rhombohedral RbICl2 (space group R-3m) / HSE / heat of formation -1.16 eV/atom [experiment: RbICl2 (Pnma): formation enthalpy -491.3 kJ/mol (powder, reaction calorimetry with aqueous silver nitrate)]
tetragonal Mg2GeO4 (space group I-42d) / r²SCAN / maximum zone-centre vibrational frequency of the computational cell 781.3 cm⁻¹